Task: estimate the LDA result for KAgF2 [R-3m].
Answer: volume per atom 18.6 Å3/atom

Task: estimate the HISS result for ZrAgGa [P63/mmc].
Answer: volume per atom 18.3 Å3/atom

Task: estimate the B1WC result for monoclinic Pb2MgSnSe4 [P2/m].
Answer: volume per atom 25.6 Å3/atom

Q: What does TM give for trigonal Fe2CoIr6 [P-31m]?
A: The volume per atom is 13.3 Å3/atom.

Task: estimate the PET-MAD-S 1.6 (machine-learned potential) result for MgCu2SiSeTe3 [Cm] (+1.5% biaxial strain in the (001) plane).
Answer: volume per atom 26.5 Å3/atom

In experiments on KCuC2 (P42/mmc), the volume is 22.92 Å³/atom (diffraction).
Q: What does PBEsol give for tetragonal KCuC2 [P4/mmm]?
A: The volume per atom is 21.9 Å3/atom.

Task: estimate the SOGGA result for tetragonal AgCuCdGeSe4 [I-4].
Answer: volume per atom 23.8 Å3/atom

Q: What does r2SCAN give for cubic Mn4Pt4BiSb3 [P-43m]?
A: The volume per atom is 20.4 Å3/atom.

As measured, ZrSiS (P4/nmm) has a volume of 16.95 Å³/atom (diffraction).
Q: What does PET-OMAD-S (machine-learned potential) give for tetragonal zirconium silicon sulfide [P4/nmm]?
A: The volume per atom is 16.6 Å3/atom.

Q: What does HSE06 give for orthorhombic antimony(III) phosphate [Cmcm]?
A: The volume per atom is 14.0 Å3/atom.

Task: estimate the r2SCAN result for SrCa2PbTeSe3 [Pm].
Answer: volume per atom 29.8 Å3/atom

Q: What does PET-OMat-S (machine-learned potential) give for tetragonal SrCa2LaIr [P4/mmm]?
A: The volume per atom is 37.2 Å3/atom.

Q: What does PBEsol give for orthorhombic BaNiRuGe2 [F222]?
A: The volume per atom is 19.9 Å3/atom.

Q: What does PET-OMat-S (machine-learned potential) give for tetragonal caesium azide [P4/mmm]?
A: The volume per atom is 23.8 Å3/atom.

Q: What does BEEF-vdW give for rhombohedral tetraarsenic triselenide [R-3m] (+1.5% uniaxial strain along [1-100])?
A: The volume per atom is 24.7 Å3/atom.

Task: estimate the PBEsol result for beta-Sn3N4 [P63/m].
Answer: volume per atom 16.6 Å3/atom